Computed values

crystal	symmetry	system	theory	remark	atomic volume [A^3/atom]	expt.
YGaO3	R-3	R-3 order with 71% unlike pairs	DFT-PBEsol	-	11.9	-
AgTiCo6C2	P4/mmm	-	DFT-PBEsol	-	10.5	-
Hf2ZrTiO8	Pm	-	DFT-PBEsol	-	11.1	-
Sc2TaNbO8	C2	-	DFT-PBE	-	11.3	-
alpha-cristobalite SiO2	P43212	-	DFT-PBEsol	doubtful	14.6	volume = 14.35 Å³/atom (diffraction)
Sn4SiGe3	P3m1	-	GFN1-xTB (tight binding)	-	28.3	-
CuBiTe2	P-4m2	-	PBE+D3(BJ)	-	29.2	-
In6GaAs7	R3m	+1% (0001) biaxial strain	PET-MAD-S 1.6 (machine-learned potential)	-	28.0	-
LaPt2GeSi	Pmm2	+4.5% biaxial strain in the (100) plane	DFT-PBE	-	20.3	-
La3FeAl2O9	P4/mmm	+3% uniaxial strain along [001]	DFT-PBE	-	11.4	-
Sn4SSe3	Pm	-	rev-vdW-DF2	-	26.6	-
cubic HgTe	F-43m	-	optB88-vdW	-	37.7	volume = 34.01 Å³/atom (diffraction)
AlBSb2	R3m	-	DFT-r2SCAN	-	23.8	-
δ-HAlO2	Pmn2_1	at p = 10 GPa	DFT-PBE	-	6.9	HAlO2 (Pmn21) at ambient pressure: volume = 7.05 Å³/atom (diffraction)
W3Mo5N8	P-3m1	at p = 3 GPa	DFT-r2SCAN	-	10.0	-
AlPb2TaO6	Pmm2	-	SevenNet-l3i5 (machine-learned potential)	-	12.6	-
Tl3AsSe3	R3m	-	PET-OMat-S (machine-learned potential)	-	31.4	volume = 28.50 Å³/atom (diffraction)
GaTaC2	P6_3mc	-	DFT-PBE	-	13.5	-
ZnGa2S4	P-42m	-	PET-OMAD-S+D3(BJ) (machine-learned potential)	-	19.5	-
cubic diamond (C)	-	at p = 1.5 GPa	DFT (LDA)	-	5.5	C (Fd-3m) at ambient pressure: volume = 5.67 Å³/atom (diffraction)
Co2IrSi6	I4/mmm	-	DFT-PBE	-	13.7	-
Sr4Fe6O13	Fmm2	-	PBE+U	-	18.4	Sr4Fe6O13 (Iba2): volume = 12.73 Å³/atom (diffraction)
A-type La2O3	-	-	MACE-MPA-0 (machine-learned potential)	-	16.5	La2O3 (Ia-3): volume = 18.62 Å³/atom (diffraction)
chalcopyrite CuInSe2	I-42d	uniaxial strain ∥ [001]: -1%	DFT-PBE	-	25.4	unstrained CuInSe2 (I-42d): volume = 24.29 Å³/atom (diffraction)